Simulation summary

HfNbMo₂ (P4/mmm, no. 123); WC; mean atomic volume: 17.1 Å³ per atom
KAg₃Se₂ (P3̄m1, no. 164); PET-MAD-S 1.6 (machine-learned potential); mean atomic volume: 29.7 Å³ per atom; vs experiment: KAg3Se2 (C2/m): volume = 23.98 Å³/atom (diffraction)